We ran PBEsol on TiV2NbO8 (Cmm2) and found that its density of states within about 0.4 eV of the Fermi level is 0.382 states/eV per atom, its spin polarisation near the Fermi level is 85.56 % and its largest spin moment on one atom is 1.352 μB.

When rhombohedral InGa3O6 (R3) is calculated with HSE06@PBE, the calculated band gap is 3.8 eV. Experimentally, (In0.25Ga0.75)2O3 (alloy) has a band gap of 4.55 eV (PLD film).

When trigonal Al3NAsSb (P3m1) is calculated with PET-OMat-S (machine-learned potential), the volume is 20 Å³/atom.

We ran GFN1-xTB (tight binding) on monoclinic GeSi2N4 (P21/m) (-0.5% biaxial strain in the (010) plane) and found that its hole mass (harmonic mean over directions) is 2.047 m_e, its energy relative to the unstrained cell is 0.655 meV/atom and its mean in-plane stress, positive in tension is -1.786 GPa.

We ran PBE on hexagonal YSeH (P-6m2) (remark: without LO-TO splitting) and found that its highest zone-center phonon is 1052 cm-1.

When cubic iridium monosilicide (F-43m) (at 12 GPa) is calculated with r2SCAN, the volume is 18 Å³/atom. Experiment gives IrSi (Pnma) at ambient pressure a volume of 13.99 Å³/atom (diffraction).

When a 2D sheet of BiSbSTe2 (+1% biaxial strain in its plane) is calculated with TPSS, the electron affinity is 4.6 eV.

We ran LDA on trigonal BaCd2PSb (P3m1) and found that its density of states within about 0.2 eV of the Fermi level is 0.031 states/eV per atom.

We ran rev-vdW-DF2 on rhombohedral GeSc2Te4 (R3m) and found that its density of states at the Fermi level is 0.247 states/eV per atom.

When Pb8SSe4Te3 (Pm) is calculated with LDA, the electron effective mass is 0.13 m_e.

When Ta2NbVO10 (Pm) (-0.8% biaxial strain in the (001) plane) is calculated with PET-OMat-S (machine-learned potential), the energy relative to the unstrained cell is 1.231 meV/atom and the mean in-plane stress, positive in tension is -1.802 GPa.

When tetragonal strontium zirconate (P4mm) is calculated with PBE, the formation energy is -3.3 eV/atom. As measured, SrZrO3 (Pnma) has a formation enthalpy of -1767.3 kJ/mol, or -3.6634 eV/atom (298 K).

We ran PBEsol on a 2D sheet of TaMo3Te8 and found that its work function is 5.0 eV.

We ran PBE on hexagonal La2Pb (P63/mmc) and found that its density of states within about 0.2 eV of the Fermi level is 1.823 states/eV per atom, its shear modulus (Hill average) is 16.60 GPa, its Young's modulus (Hill average) is 44.19 GPa, its elastic constant C11 is 63.35 GPa, its elastic constant C12 is 40.98 GPa and its elastic constant C13 is 26.37 GPa.

When monoclinic W3MoSi8 (C2/m) (+3% biaxial strain in the (010) plane) is calculated with PBEsol, the density of states within about 0.4 eV of the Fermi level is 0.161 states/eV per atom, the energy relative to the unstrained cell is 39.91 meV/atom and the mean in-plane stress, positive in tension is 14.90 GPa.

We ran PBE on tetragonal KLaZr2O6 (P4/mmm) (remark: doubtful) and found that its electron effective mass is 0.62 m_e.

We ran PBEsol on rhombohedral Sn2C3Si3 (R3m) and found that its volume is 17 Å³/atom.

We ran r2SCAN on cubic In3AlP4 (P-43m) (-2.4% biaxial strain in the (001) plane) and found that its electron effective mass is 0.18 m_e.

When tetragonal La3MnAl2O9 (P4/mmm) is calculated with PBE, the formation energy is -3.1 eV/atom.

When cubic CsKO (F-43m) (+0.8% biaxial strain in the (111) plane) is calculated with LDA, the lattice constant a is 6.596 Å, the density is 4.354 g/cm³, the mean distance to the nearest neighbour is 2.804 Å, the shortest distance from O to its first shell of neighbours is 2.787 Å, the longest distance from O to its first shell of neighbours is 2.879 Å and the strain normal to the (111) plane is -1.532 %.

We ran LDA on a 2D sheet of Sn4S5Se3 (+1% uniaxial strain in its plane, at right angles to a shortest lattice vector, other dimensions held) and found that its energy relative to the unstrained cell is 0.710 meV/atom and its uniaxial stress, positive in tension is 0.719 N/m.

We ran r2SCAN on wurtzite boron nitride (+3% uniaxial strain along [0001], other dimensions held) and found that its lowest optical phonon at the zone centre (negative if imaginary) is 479.5 cm⁻¹ and its mean electronic relative permittivity is 4.521. In the lab, unstrained BN (phase not stated) shows an electronic permittivity of 4.5 (optical dielectric constant).

We ran PBEsol on spinel MgTi2O4 (+2% biaxial strain in the (001) plane) and found that its density of states within about 0.4 eV of the Fermi level is 0.583 states/eV per atom, its spin polarisation near the Fermi level is 6.55 % and its largest spin moment on one atom is 0.118 μB.

When cubic Cs2TlBiCl6 (Fm-3m) is calculated with HSE06@PBE, the calculated band gap is 2.4 eV.

When tetragonal Zr4Ni3As8 (P-4m2) is calculated with PBE, the lattice constant a is 3.827 Å and the lattice constant c is 17.69 Å.

We ran rigid-ion Morse (force field) on tetragonal MgZn4O5 (I-4m2) and found that its bulk modulus is 145 GPa.

We ran SevenNet-0 (machine-learned potential) on LiSbF4 (R-3m) (remark: without LO-TO splitting) and found that its highest zone-center phonon is 417 cm-1.

We ran vdW-DF on tetragonal BVO4 (I-4) (-0.8% uniaxial strain along [110]) and found that its volume is 14 Å³/atom.

When α-Si3N4 (P31c) (-0.5% biaxial strain in the (10-10) plane) is calculated with GFN1-xTB (tight binding), the volume is 11 Å³/atom. In experiments on unstrained Si3N4 (P31c), the volume is 10.49 Å³/atom (diffraction).

When TaW3S6Te2 (P-6m2) (+3% biaxial strain in the (0001) plane) is calculated with PBE+D3(BJ), the volume is 20 Å³/atom.

When tetragonal strontium manganite (I4/mcm) is calculated with PBEsol, the density is 5.889 g/cm³, the mean distance to the nearest neighbour is 2.037 Å, the lattice constant a is 5.335 Å, the lattice constant c is 7.550 Å and the mean distance from the Sr site to its 8 nearest neighbours is 2.653 Å.

When rhombohedral Cd2Zn3S3Se2 (R3m) (+0.8% biaxial strain in the (0001) plane) is calculated with r²SCAN+rVV10, the calculated smallest direct gap is 1.716 eV.